Calculated properties

[WC] hafnium oxide (P42/nmc, #137): computed smallest direct gap = 4.663 eV [observed: HfO2 (monoclinic, P21/c): smallest direct gap = 5.61 eV (powder, 300 K, diffuse reflectance)]
[PBEsol] aluminum nitride (F-43m, #216): shear modulus (Hill average) = 116.9 GPa, Young's modulus (Hill average) = 291.5 GPa, elastic constant C11 = 276.2 GPa, elastic constant C12 = 150.2 GPa, elastic constant C44 = 176.5 GPa [observed: AlN (P63mc): shear modulus = 127 GPa (typical polycrystalline ceramic, density 3.23 g/cm3), Young's modulus = 345 GPa (298 K)]
[PBEsol+D3] bismuth sulfide, isolated sheet: formation energy = -0.42 eV per atom
[PBE+D3(BJ)] MoHfS4 (P-6m2), on the lattice of MoReS4: density of states within about 0.2 eV of the Fermi level = 0.164 states/eV per atom
[PW91] Al2PAs (R3m, #160): volume = 22.1 Å³ per atom
[PBEsol] Pt3TeS2Se3, sheet, +2% biaxial strain in its plane: mean distance to the nearest neighbour = 2.473 Å, height between the outermost atoms = 2.704 Å, shortest distance from S to its first shell of neighbours = 2.416 Å, longest distance from S to its first shell of neighbours = 2.416 Å
[r²SCAN] VTi2Na2O7 (P21/m, #11): largest spin moment on one atom = 1.010 μB
[PBE] CdSrF4 (R-3m, #166): volume = 15.2 Å³ per atom
[r²SCAN] Sb2FeAlO6 (C2/m, #12): density of states within about 0.2 eV of the Fermi level = 0.269 states/eV per atom, spin polarisation near the Fermi level = -59.21 %
[PBEsol] CdLi2SiO4 (C2/m, #12), under biaxial strain of -2.4% in the (001) plane: volume = 9.3 Å³ per atom [observed: unstrained CdLi2SiO4 (Pnma): volume = 11.11 Å³/atom (diffraction)]
[rev-vdW-DF2] Cd2Sn2SeTe3 (Pmm2, #25), under uniaxial strain of -1.2% in the [001] direction: density of states within about 0.2 eV of the Fermi level = 0.218 states/eV per atom, energy relative to the unstrained cell = 0.764 meV/atom, uniaxial stress, positive in tension = -0.660 GPa
[r²SCAN] LaBa2SbO6 (R-3, #148), under +0.75% shear between [1-100] and [11-20]: mean distance to the nearest neighbour = 2.190 Å, shortest distance from La to its first shell of neighbours = 2.358 Å, longest distance from La to its first shell of neighbours = 2.365 Å